DFT results

We ran r2SCAN+D3(BJ)-ATM on Br substituting for Se in ScAuSnS2Se [Cmcm] (1 in 6) and found that its calculated widest gap near the Fermi level is 0.345 eV and its calculated gap between filled and empty levels is 0.000 eV.

When Cd substituting for Cu in Mg2CuGaS4 [I-42m] (1 in 5) is calculated with PBEsol, the calculated widest gap near the Fermi level is 1.344 eV and the calculated gap between filled and empty levels is 0.000 eV.

We ran HSE06 on Ba2AgO6I [R-3] and found that its calculated widest gap near the Fermi level is 1.940 eV and its calculated gap between filled and empty levels is 1.940 eV.

When As2Te3 [P-1] is calculated with HSEsol, the calculated widest gap near the Fermi level is 0.448 eV and the calculated gap between filled and empty levels is 0.448 eV. Measurements on As2Te3 (amorphous) find an optical gap of 0.82 eV (298 K, Tauc extrapolation, optical absorption).

When a Zn_Cu center in chalcopyrite AlCuSe2 (1 in 10) is calculated with HSE06, the calculated widest gap near the Fermi level is 2.061 eV and the calculated gap between filled and empty levels is 0.000 eV. When undoped AlCuSe2 (I-42d) is measured, the band gap is 2.72 eV (298 K, direct).

We ran revTPSS on an As_Te center in RbSbTe2 [R-3m, #166] (1 in 14) and found that its calculated widest gap near the Fermi level is 0.799 eV and its calculated gap between filled and empty levels is 0.000 eV.

When Mg3Zn18S9P2Te10 [Cm] (far pair) is calculated with HSE06, the calculated widest gap near the Fermi level is 1.713 eV and the calculated gap between filled and empty levels is 0.000 eV.

When Au substituting for Y (site 2 of 4) in Ba3Y4O9 [R3] (1 in 8) is calculated with DD-r2SCANH (remark: doubtful: the cell's symmetry or starting geometry may have kept it from a lower structure), the calculated widest gap near the Fermi level is 2.895 eV, the calculated gap between filled and empty levels is 2.895 eV, the net spin moment of the cell is 2 μB and the largest spin moment on one atom is 0.745 μB. As measured, undoped Ba3Y4O9 (R3) has a band gap of 5.59 eV (powder, diffuse reflectance).